First-principles data

- Ca$_{2}$Hg$_{3}$Sn intermetallic (space group No. 166): PBE+D3(BJ) average volume per atom 25.9 Å^3/atom
- C (space group No. 227), +2% biaxial strain in the (110) plane: r2SCAN average volume per atom 5.9 Å^3/atom; vs experiment: unstrained C (Fd-3m): volume 5.67 Å³/atom (diffraction)
- ZrCr$_{3}$N$_{4}$ (zirconium chromium nitride) (space group No. 65): PBE average volume per atom 9.9 Å^3/atom
- rock-salt GaN (space group Fm-3m): GFN1-xTB (tight binding) average volume per atom 11.1 Å^3/atom; vs experiment: GaN (P63mc): volume 11.52 Å³/atom (diffraction)
- YLuV$_{2}$O$_{8}$ (yttrium lutetium vanadium oxide) (space group No. 119): PBE average volume per atom 13.2 Å^3/atom
- TiAl$_{5}$ intermetallic (space group No. 12): PBE average volume per atom 16.4 Å^3/atom
- AlGe$_{2}$TaO$_{6}$ (space group No. 225), at 8 GPa: PET-MAD-S 1.6 (machine-learned potential) average volume per atom 10.9 Å^3/atom
- AuAg2Cu3 (space group Fmm2): MACE-MPA-0 (machine-learned potential) average volume per atom 16.4 Å^3/atom
- AlBN$_{2}$ (space group No. 155): rev-vdW-DF2 average volume per atom 11.1 Å^3/atom
- ZrMoN$_{2}$ (zirconium molybdenum nitride) (space group No. 187), +2% biaxial strain in the (0001) plane: SevenNet-l3i5 (machine-learned potential) average volume per atom 11.6 Å^3/atom
- anatase (TiO$_{2}$), -1.5% biaxial strain in the (100) plane: r2SCAN average volume per atom 11.2 Å^3/atom; vs experiment: unstrained TiO2 (I41/amd): volume 11.36 Å³/atom (diffraction)
- In$_{3}$PSb$_{2}$ (space group No. 139), +1.6% uniaxial strain along [001]: PBE average volume per atom 26.8 Å^3/atom